DFT results

formula & symmetry & system & observed & functional & remark & result \\
\hline
La6MoO12 & R-3 & - & - & LDA & - & hole effective mass m$_{h}$* harmonically averaged over directions 2.837 m_0 \\
RuNb$_{2}$TiN$_{4}$ & P$\bar{3}$m1, no. 164 & using the TiMo$_{2}$RuN$_{4}$ cell parameters & - & r2SCAN & - & mean nearest-neighbor separation 2.146 Å; average Nb-site bond length (6 nearest neighbors) 2.177 Å \\
CaInGeH & P3m1 & - & - & SevenNet-l3i5 (machine-learned potential) & doubtful: it relaxed to a cell whose proportions differ from the given one's by over 8%; without LO-TO splitting & maximum zone-center phonon frequency (no LO-TO splitting) 1044 cm⁻¹ \\
bismuthinite (Bi2S3) & Pnma & - & formation enthalpy = -143.1 kJ/mol (298 K, tabulated standard enthalpy of formation) & rVV10 & - & formation energy -0.51 eV/atom \\
InNiPd & P4/nmm, no. 129 & using the PdNiGe cell parameters & - & PBEsol & without LO-TO splitting & maximum zone-center phonon frequency (no LO-TO splitting) 301 cm⁻¹ \\
half-Heusler NiLuSb & F$\bar{4}$3m, no. 216 & - & - & PBEsol & - & highest Γ-point phonon frequency of the simulation cell 196.5 cm⁻¹ \\
GaIrZrMg & F$\bar{4}$3m, no. 216 & - & - & r2SCAN & - & hole effective mass m$_{h}$* harmonically averaged over directions 0.528 m_0 \\
PtRu$_{2}$Y$_{3}$ & P4/mmm, no. 123 & - & - & PBEsol & - & formation energy -0.59 eV/atom \\
GeSi$_{4}$C$_{4}$Sn & I$\bar{4}$, no. 82 & - & - & PET-OMAD-S (machine-learned potential) & - & bulk modulus 158 GPa \\
Mg$_{3}$BN$_{3}$ & P4/mmm, no. 123 & - & - & PET-OMat-S (machine-learned potential) & without LO-TO splitting & maximum zone-center phonon frequency (no LO-TO splitting) 1721 cm⁻¹ \\
Zn$_{2}$Mg$_{2}$S$_{3}$Se & R3m, no. 160 & - & - & r2SCAN & doubtful & κ$_{L}$ along the c axis at 300 K 6.583 W m⁻¹ K⁻¹ \\
InSr$_{2}$SbO$_{6}$ & C2/m, no. 12 & - & - & MACE-MPA-0 (machine-learned potential) & without LO-TO splitting & maximum zone-center phonon frequency (no LO-TO splitting) 703 cm⁻¹ \\
GaInAg$_{2}$O$_{4}$ & Pnnm, no. 58 & - & - & PET-MAD-S 1.6+D3(BJ) (machine-learned potential) & - & volume 13.1 Å^3/atom \\
Gd$_{2}$B & R$\bar{3}$m, no. 166 & - & - & PBEsol & - & formation energy 0.06 eV/atom \\
Rh$_{2}$ZnMgN$_{2}$ & P4/mmm, no. 123 & - & - & HSE06 & - & lowest zone-center optical phonon frequency (negative if imaginary) 44.54 cm⁻¹ \\
TaS & Cm, no. 8 & - & - & r²SCAN+rVV10 & - & volume 16.2 Å^3/atom \\